PBEsol run on GaGeIr2Sr2 [P4mm] finished: elastic constant C33 = 47.64 GPa, elastic constant C44 = 29.58 GPa, Drude plasma energy (mean over directions) = 3.202 eV, Drude plasma energy (in the basal plane) = 3.110 eV, Drude plasma energy (along c) = 3.378 eV, resistivity times mean free path, ρλ (mean over directions) = 20.88 10⁻¹⁶ Ω m²
HSEsol run on Pb2SeTe [R-3m] finished: calculated smallest direct gap = 0.797 eV; vs expt.: PbSe0.5Te0.5 (alloy, Fm-3m): band gap 0.3 eV (300 K, optical gap)
mBEEF run on LaSc [P4/nmm] finished: formation energy = 0.1 eV per atom
r²SCAN run on Cu3In [I4/mmm], constrained to the Cu3Al lattice finished: mean distance to the nearest neighbour = 2.548 Å, mean distance from the In site to its 12 nearest neighbours = 2.574 Å
HSE06+D3(BJ) run on BrClI4Lu2 [Pm] finished: calculated band gap = 3.4 eV
HSE06 run on AsCd2PSb2Si2 [C2] finished: volume = 26 Å³ per atom
r²SCAN run on HfO8Sn2Zr [Immm] finished: formation energy = -2.8 eV per atom
rVV10 run on Mg2S2Sc2Se3 [P-3m1] finished: bulk modulus = 37 GPa